1. RhAl3 (space group P4/mmm), (110) surface, 10.1 Å thick film: DFT (PBEsol) work function 4.57 eV
2. ordered Hf0.5Ti0.5Ge (space group Amm2), (010) surface, 5.7 Å thick film: DFT (PBEsol) work function 4.11 eV
3. L11 NiCu, (10-10) surface, 5.7 Å thick film: DFT (PBE) work function 4.79 eV
4. O3-sodium cobalt oxide (space group R-3m), (11-20) surface, 5.8 Å thick film: DFT (PBEsol) work function 3.39 eV
5. 1T-tantalum disulfide, two-dimensional (2D) nanosheet, N = 4 layers: optB88-vdW work function 5.26 eV; vs experiment: TaS2 (P-3m1): work function = 5.2 eV
6. SrFe2O3 (space group Cmmm), (100) surface, 7.7 Å film: revPBE work function 2.50 eV
7. ThPd2Si2 (space group I4/mmm), (100) surface, 6.3 Å thick film: DFT-LDA work function 4.33 eV
8. lanthanum aluminum germanide, (110) slab, thickness ~8 Å, In replacing the outermost Al atoms: DFT-LDA work function 3.87 eV
9. HfZrIn2 (space group P21/m), (010) surface, 6.1 Å film: DFT-LDA work function 4.45 eV
10. tungsten, (001) slab, slab thickness of about 14 Å: DFT (PBEsol) work function 4.23 eV
11. TaSiC2 (space group R3m), (11-20) surface, 4.8 Å thick film: DFT (PBEsol) work function 4.54 eV
12. MoRu (space group P-6m2), (11-20) surface, 5.5 Å thick film: BLYP work function 3.64 eV